Calculated properties

1. AuBi₂NiSn₆ (C2): DFT (PBEsol) lattice constant a 6.485 Å, lattice constant b 11.75 Å, lattice constant c 6.466 Å, density 9.343 g/cm³, mean distance to the nearest neighbour 2.737 Å, β of the conventional cell 90.06 °
2. CdPb₅Te₆ (C2/m): DFT (PBEsol) lattice constant a 7.793 Å, lattice constant b 13.51 Å, lattice constant c 7.818 Å, density 8.193 g/cm³, mean distance to the nearest neighbour 3.114 Å, β of the conventional cell 109.5 °
3. AlGaSb₂ (P4̄m2): DFT (PBEsol) lattice constant a 4.338 Å, lattice constant c 6.121 Å, density 4.904 g/cm³, mean distance to the nearest neighbour 2.653 Å
4. B₂Mn₅Zn₅ (C2): DFT (PBE) lattice constant a 10.54 Å, lattice constant b 10.79 Å, lattice constant c 7.387 Å, β of the conventional cell 134.3 °
5. NWZr (P4/nmm): DFT (PBEsol) lattice constant a 3.000 Å, lattice constant c 9.470 Å, density 11.27 g/cm³, mean distance to the nearest neighbour 2.193 Å
6. Na₂O₂Pt (Immm): DFT (PBE) lattice constant a 3.175 Å, lattice constant b 4.642 Å, lattice constant c 9.582 Å, density 6.422 g/cm³, mean distance to the nearest neighbour 2.181 Å, shortest distance from O to its first shell of neighbours 2.069 Å; vs experiment: a = 3.119, b = 4.585, c = 9.588 Å (diffraction, on the paper's own axes)
7. calcite-type CO₃Zn, +2.25% biaxial strain in the (0001) plane: DFT (PBEsol) lattice constant a 4.770 Å, lattice constant c 14.55 Å, density 4.358 g/cm³, mean distance to the nearest neighbour 1.464 Å, shortest distance from Zn to its first shell of neighbours 2.133 Å, longest distance from Zn to its first shell of neighbours 2.133 Å; vs experiment: unstrained CO3Zn (smithsonite, R-3c): a = 4.653 Å, density 4.4343 g/cm³ (299 K, X-ray)
8. AgAl₄Cu (P4/mmm): DFT (PBE) lattice constant a 4.149 Å, lattice constant c 6.263 Å, density 4.303 g/cm³, mean distance to the nearest neighbour 2.545 Å
9. AuCuSn₂ (R3̄), +1% biaxial strain in the (0001) plane: DFT-LDA lattice constant a 7.337 Å, lattice constant c 15.58 Å, density 10.25 g/cm³, mean distance to the nearest neighbour 2.596 Å, shortest distance from Sn to its first shell of neighbours 2.628 Å, longest distance from Sn to its first shell of neighbours 2.905 Å
10. As₂RuSn (R3m), at 2 GPa: DFT (PBEsol) lattice constant a 4.016 Å, lattice constant c 19.80 Å, density 6.659 g/cm³, mean distance to the nearest neighbour 2.419 Å, shortest distance from As to its first shell of neighbours 2.344 Å, longest distance from As to its first shell of neighbours 2.639 Å
11. InNTi₂ (P6₃/mmc): DFT (PBEsol) lattice constant a 3.053 Å, lattice constant c 13.90 Å, density 6.647 g/cm³, mean distance to the nearest neighbour 2.299 Å; vs experiment: a = 3.07, c = 13.97 Å (hexagonal), density 6.54 g/cm³ (theoretical density from lattice parameters)
12. I₂MgO₆ (P3), +1.6% biaxial strain in the (0001) plane: PBE+D3(BJ) lattice constant a 5.677 Å, lattice constant c 4.615 Å, density 4.824 g/cm³, mean distance to the nearest neighbour 1.870 Å, shortest distance from O to its first shell of neighbours 1.837 Å, longest distance from O to its first shell of neighbours 2.098 Å
13. Ge₂SnTe₃ (P3̄m1): DFT (PBEsol) lattice constant a 4.260 Å, lattice constant c 10.47 Å, density 6.528 g/cm³, mean distance to the nearest neighbour 2.991 Å, shortest distance from Ge to its first shell of neighbours 2.964 Å, longest distance from Ge to its first shell of neighbours 2.968 Å
14. Cs2InBiCl6 (P4/mmm): DFT (PBEsol) lattice constant a 5.517 Å, lattice constant c 11.06 Å, density 3.958 g/cm³, mean distance to the nearest neighbour 2.928 Å, shortest distance from Cl to its first shell of neighbours 2.709 Å, longest distance from Cl to its first shell of neighbours 2.819 Å
15. m-O₂Zr, -1.2% uniaxial strain along [100]: DFT (PBEsol) lattice constant a 5.069 Å, lattice constant b 5.241 Å, lattice constant c 5.291 Å, density 5.895 g/cm³, mean distance to the nearest neighbour 2.083 Å, shortest distance from Zr to its first shell of neighbours 2.051 Å; vs experiment: O2Zr (monoclinic (baddeleyite), P21/c): a = 5.145, b = 5.208 Å (on the paper's own axes); unstrained O2Zr (monoclinic, P21/c): density 5.73 g/cm³ (free from Hf)
16. NbO₆Zr₂ (P3̄m1): DFT (PBE) lattice constant a 3.591 Å, lattice constant c 8.798 Å, density 6.274 g/cm³, mean distance to the nearest neighbour 2.183 Å
17. Al₂Ga₂InN₅ (R3m), +1.5% uniaxial strain along [1-100]: DFT (PBEsol) lattice constant a 3.240 Å, lattice constant c 39.58 Å, density 5.291 g/cm³, mean distance to the nearest neighbour 1.933 Å, shortest distance from Al to its first shell of neighbours 1.863 Å, longest distance from Al to its first shell of neighbours 1.957 Å
18. GeO₄Si (Imm2), at 7.5 GPa: r2SCAN meta-GGA lattice constant a 5.369 Å, lattice constant b 7.707 Å, lattice constant c 9.021 Å, density 2.931 g/cm³, mean distance to the nearest neighbour 1.619 Å, shortest distance from Ge to its first shell of neighbours 1.701 Å
19. Ni₃Pd₂RuSi₃ (Amm2): DFT (PBEsol) lattice constant a 3.616 Å, lattice constant b 10.01 Å, lattice constant c 6.076 Å, density 8.670 g/cm³, mean distance to the nearest neighbour 2.324 Å, shortest distance from Si to its first shell of neighbours 2.260 Å
20. C₇Ge₅ (Cm): r2SCAN meta-GGA lattice constant a 13.46 Å, lattice constant b 2.853 Å, lattice constant c 7.813 Å, density 5.030 g/cm³, mean distance to the nearest neighbour 1.758 Å, β of the conventional cell 100.4 °
21. CaO₄Rh₂ (Fd3̄m), +3% uniaxial strain along [111]: DFT (PBE) lattice constant a 9.009 Å, density 5.636 g/cm³, mean distance to the nearest neighbour 2.112 Å, shortest distance from Rh to its first shell of neighbours 2.086 Å, longest distance from Rh to its first shell of neighbours 2.103 Å, mean transverse strain -0.996 %
22. BaBr₆Cs₄ (R3̄c), +1.2% uniaxial strain along [11-20]: DFT (PBE) lattice constant a 14.29 Å, lattice constant c 17.71 Å, density 3.621 g/cm³, mean distance to the nearest neighbour 3.395 Å, shortest distance from Cs to its first shell of neighbours 3.646 Å, longest distance from Cs to its first shell of neighbours 4.102 Å
23. As₃In₆PSb₂ (P3m1): DFT (PBE) lattice constant a 4.440 Å, lattice constant c 21.80 Å, density 5.301 g/cm³, mean distance to the nearest neighbour 2.689 Å, shortest distance from As to its first shell of neighbours 2.675 Å, longest distance from As to its first shell of neighbours 2.702 Å
24. Si₂Sn (P3m1), -1.2% biaxial strain in the (0001) plane: DFT (PBE) lattice constant a 4.050 Å, lattice constant c 20.76 Å, density 3.939 g/cm³, mean distance to the nearest neighbour 2.467 Å, shortest distance from Si to its first shell of neighbours 2.374 Å, longest distance from Si to its first shell of neighbours 2.630 Å
25. Mg4Zn3O7 (R3m), +1% biaxial strain in the (0001) plane: DFT (PBEsol) lattice constant a 3.030 Å, lattice constant c 50.98 Å, density 4.983 g/cm³, mean distance to the nearest neighbour 2.122 Å, shortest distance from O to its first shell of neighbours 2.109 Å, longest distance from O to its first shell of neighbours 2.148 Å
26. S₈Sn₃Zr, two-dimensional (2D) nanosheet: DFT (PBE) lattice constant a 3.685 Å, lattice constant b 12.86 Å, mean distance to the nearest neighbour 2.581 Å, height between the outermost atoms 3.008 Å, shortest distance from Zr to its first shell of neighbours 2.571 Å, longest distance from Zr to its first shell of neighbours 2.624 Å
27. GaInNSb (Pmc2₁), -1% uniaxial strain along [001]: r2SCAN meta-GGA lattice constant a 3.986 Å, lattice constant b 6.928 Å, lattice constant c 6.125 Å, density 6.290 g/cm³, mean distance to the nearest neighbour 2.202 Å, shortest distance from Sb to its first shell of neighbours 2.627 Å
28. GeSi3 (Pm): DFT (PBEsol) lattice constant a 6.715 Å, lattice constant b 3.883 Å, lattice constant c 9.500 Å, density 3.155 g/cm³, mean distance to the nearest neighbour 2.358 Å, β of the conventional cell 90.02 °
29. Br₃CsHg (Pm3̄m), -2% uniaxial strain along [111]: r2SCAN meta-GGA lattice constant a 5.600 Å, density 5.424 g/cm³, mean distance to the nearest neighbour 3.025 Å, shortest distance from Hg to its first shell of neighbours 2.800 Å, longest distance from Hg to its first shell of neighbours 2.800 Å, mean transverse strain 0.724 %; vs experiment: unstrained Br3CsHg (perovskite, Pm-3m): a = 5.78 Å (cubic perovskite cell)
30. Hf2ZrTiO8 (I-42m), +3% biaxial strain in the (001) plane: DFT (PBE) lattice constant a 5.197 Å, lattice constant c 10.33 Å, density 7.426 g/cm³, mean distance to the nearest neighbour 2.013 Å, shortest distance from Ti to its first shell of neighbours 1.880 Å, longest distance from Ti to its first shell of neighbours 1.880 Å
31. I₆Pb₂Sn (P3̄m1), -1.5% biaxial strain in the (0001) plane: rVV10 lattice constant a 4.517 Å, lattice constant c 21.19 Å, density 5.743 g/cm³, mean distance to the nearest neighbour 3.255 Å, shortest distance from Sn to its first shell of neighbours 3.231 Å, longest distance from Sn to its first shell of neighbours 3.231 Å
32. Cl₅K₄Na (C2/m): DFT (PBE) lattice constant a 14.61 Å, lattice constant b 4.391 Å, lattice constant c 10.80 Å, density 1.964 g/cm³, mean distance to the nearest neighbour 3.050 Å, β of the conventional cell 119.5 °